Simulation summary

| compound | symmetry | case | lab value | functional | result |
|---|---|---|---|---|---|
| RaTeI | C2/m | - | - | r²SCAN+rVV10 | magnetization M 0.00 Bohr magnetons per atom |
| Cu-Al compound CuAl8 | I4/mmm | - | - | DFT-r2SCAN | density 3.36 g/cc; energy above the convex hull of competing phases 35 meV atom⁻¹; atomization energy per atom 3.66 eV/atom; total density of states (TDOS) at EF 0.38 per eV per atom |
| Cs2SrI4 (cesium strontium iodide) | I4/mmm | - | - | r²SCAN+rVV10 | density 4.60 g/cc; energy above the convex hull of competing phases 116 meV atom⁻¹; atomization energy per atom 3.09 eV/atom |
| Pt-Au-Ga compound PtAuGa4 | P4/mmm | - | - | DFT-r2SCAN | magnetization M 0.00 Bohr magnetons per atom |
| Mn2FeNiCu | Cmmm | - | - | DFT-r2SCAN | formation energy 0.00 eV/atom |
| Li-Mg-In compound Li2Mg2In | R-3m | wavelength: 250, thickness: 10 | - | PBE, from the optical spectrum | plasma frequency of the conduction electrons 5.13 eV |
| NaBaH3 (sodium barium hydride) | R-3c | - | - | DFT-r2SCAN | theoretical band gap 3.38 eV |
| PbGa2S4 (lead gallium sulfide) | I4 | - | - | r²SCAN+rVV10 | min. optical phonon freq. (Γ point) 32 1/cm; highest zone-centre phonon wavenumber with the longitudinal-optical (LO) correction 401 1/cm |
| chalcopyrite silver aluminum sulfide | - | - | - | DFT-r2SCAN | formation energy -0.91 eV/atom |
| LaSb2Te | Cmcm | - | - | r²SCAN+rVV10 | formation energy -0.92 eV/atom |
| YRu3B2 (yttrium ruthenium boride) | P6/mmm | - | - | phonons alone in r²SCAN, at 300 K | r2SCAN electron mean free path at 300 K 3.3 nm |
| Ag2BiI5 (silver bismuth iodide) | I4/m | - | Ag2BiI5 (trigonal rudorffite, R-3m): smallest direct gap = 1.9 eV (film, UV-Vis absorption) | DFT-HSE06 | theoretical min. direct gap 1.43 eV |